Calculated properties

crystal & symmetry & case & theory & remark & result & measured \\
\hline
cubic perovskite cesium magnesium fluoride & - & I4/mcm before relaxation & DFT-PBEsol & - & formation energy -3.21 eV/atom & - \\
cubic CuZn3Au12 & Im-3m, #229 & -2.4% isotropic strain within the (001) plane & PET-OMAD-S (machine-learned potential) & - & energy relative to the unstrained cell 7.098 meV/atom; mean in-plane stress, positive in tension -2.854 GPa & - \\
NbTa3C2 & C2/m & +3% biaxial strain in the (001) plane & DFT (r2SCAN) & - & volume 14.5 Å³/atom & - \\
monoclinic In8AlGaP6Bi4 & C2, #5 & - & DFT-PBEsol & - & density of states within about 0.4 eV of the Fermi level 0.099 states/eV per atom & - \\
tetragonal Ni2PdMn3Fe6 & P4/mmm, #123 & - & SevenNet-0 (machine-learned potential) & - & elastic constant C44 141.3 GPa; Poisson's ratio (Hill average) 0.338; longitudinal speed of sound in a polycrystal 6.139 km/s; transverse speed of sound in a polycrystal 3.039 km/s; elastic Debye temperature 453.1 K & - \\
rhombohedral CrBaF6 & R-3m, #166 & antiferromagnetic order between adjacent (10-11) planes & SOGGA & - & magnetic moment 0.00 μB/atom & - \\
hexagonal ZnMgSi & P63/mmc, #194 & - & r2SCAN+SOC & - & density of states within about 0.2 eV of the Fermi level 0.124 states/eV per atom & - \\
monoclinic MnBPb & P21/m, #11 & FM configuration & DFT-PBEsol & - & density of states within about 0.4 eV of the Fermi level 0.692 states/eV per atom; spin polarisation near the Fermi level -27.20 %; largest spin moment on one atom 2.043 μB & - \\
triclinic C18H10Cl2O2S2 & P-1, #2 & at a pressure of 4 GPa & DD-RSH-CAM & - & calculated smallest direct gap 2.631 eV & C18H10Cl2O2S2 (P-1) at ambient pressure: optical gap 2.08 eV (295 K, optical spectroscopy) \\
VMnCoNi & Pmmm & - & DFT (r2SCAN) & doubtful: it relaxed to a cell whose proportions differ from the given one's by over 8% & lowest optical phonon at the zone centre (negative if imaginary) 195.7 cm⁻¹ & - \\
rhombohedral WV & R-3m, #166 & - & MS-B86bl & - & density of states within about 0.2 eV of the Fermi level 1.009 states/eV per atom; mean Fermi velocity 4.985 10⁵ m/s; energy relative to the Cmmm structure 370.2 meV/atom & - \\
orthorhombic Cu4PdAg3Hf4 & Amm2, #38 & - & PET-MAD-S 1.6 (machine-learned potential) & - & volume 16.5 Å³/atom & - \\
orthorhombic Al3Ga2Sc3P8 & Cmm2, #35 & -1.6% isotropic strain within the (001) plane & PET-MAD-S 1.6 (machine-learned potential) & - & volume 22.2 Å³/atom & - \\
ilmenite-type zinc metastannate & - & applied [11-20]–[0001] shear of +2.25% & B3LYP & - & calculated band gap 3.58 eV & unstrained ZnSnO3 (R-3): band gap 3.7 eV (powder, optical absorption) \\
triclinic C3S8 & P-1, #2 & at a pressure of 6 GPa & r2SCAN+D3(BJ) & - & lattice constant a 3.873 Å; lattice constant b 8.786 Å; lattice constant c 11.05 Å; density 2.680 g/cm³; mean distance to the nearest neighbour 1.734 Å; shortest distance from C to its first shell of neighbours 1.360 Å & C3S8 (P-1): a = 4.42, b = 9.136, c = 11.762 Å (X-ray diffraction, on the paper's own axes) \\
rhombohedral Pt2SiGe2 & R3m, #160 & - & DFT-PBEsol & - & density of states within about 0.2 eV of the Fermi level 0.449 states/eV per atom & - \\
rhombohedral Zr2Hf2N3 & R3m, #160 & - & DFT (r2SCAN) & - & lattice constant a 3.207 Å; lattice constant c 31.84 Å; density 10.22 g/cm³; mean distance to the nearest neighbour 2.259 Å; shortest distance from N to its first shell of neighbours 2.220 Å; longest distance from N to its first shell of neighbours 2.300 Å & - \\
cubic carbon monoxide & F-43m, #216 & - & RPA@r2SCAN & doubtful: it includes the strain energy of another functional's geometry & energy relative to the P213 structure 2961 meV/atom & - \\
tetragonal CuCoO4 & I41md, #109 & at a pressure of 8 GPa & HSE03 & - & calculated band gap 0.00 eV & - \\
tetragonal Zn2Pt2La & I4/mmm, #139 & - & hybrid DFT (HSE06) & - & density of states within about 0.2 eV of the Fermi level 0.362 states/eV per atom & - \\
tetragonal InRhFeHf & P-42m, #111 & - & DFT (LDA) & - & density of states within about 0.4 eV of the Fermi level 0.573 states/eV per atom & - \\
Hg2Mg2S3Te & Cm & - & SevenNet-l3i5 (machine-learned potential) & - & volume 27.5 Å³/atom & - \\
IrPd & I41/amd & - & SevenNet-0 (machine-learned potential) & - & volume 14.8 Å³/atom & - \\
BaZnGa2In & I-4m2 & - & hybrid DFT (HSE06) & doubtful: it includes the strain energy of another functional's geometry & formation energy -0.42 eV/atom & - \\